Computed values

According to GGA-PBE, intermetallic CaPb2 (P63/mmc) has an enthalpy of formation of -0.31 eV/atom.
At the SevenNet-0 (machine-learned potential) level, intermetallic WRu (P-6m2) shows an enthalpy of formation of -0.01 eV/atom.
According to GGA-PBE, the tantalum manganese boride TaMnB4 (P63mc) (ferromagnetic) (remark: doubtful: it includes the strain energy of another functional's geometry) has an enthalpy of formation of -0.44 eV/atom.
At the GGA-PBE level, the erbium yttrium chromium phosphide ErY3Cr16P4 (P6/mmm) shows an enthalpy of formation of -0.13 eV/atom.
According to revTPSS, Li2TiTeO6 (R3) has an enthalpy of formation of -2.03 eV/atom.
At the PET-OMat-S (machine-learned potential) level, the aluminum vanadium carbide AlVC2 (P3m1) shows an enthalpy of formation of 0.13 eV/atom.
According to r2SCAN meta-GGA, PbSi4C5 (P3m1) has an enthalpy of formation of 0.17 eV/atom.
At the GGA-PBE level, TiSiC2 (P3m1) shows an enthalpy of formation of -0.15 eV/atom.
At the MACE-MPA-0 (machine-learned potential) level, cesium dichloroiodate (CsICl2) (R-3m) shows an enthalpy of formation of -1.28 eV/atom. Measurements on it find a formation enthalpy of -511 kJ/mol, or -1.324 eV/atom (powder, reaction calorimetry with aqueous silver nitrate).
According to r2SCAN meta-GGA, InGaNAs (P3m1) has an enthalpy of formation of 0.13 eV/atom.
According to MACE-MPA-0 (machine-learned potential), PtSTe (Cm) (remark: doubtful: it includes the strain energy of another functional's geometry) has an enthalpy of formation of -0.30 eV/atom.
At the r2SCAN meta-GGA level, Sn4C3Ge (R3m) (remark: doubtful: it includes the strain energy of another functional's geometry) shows an enthalpy of formation of 0.72 eV/atom.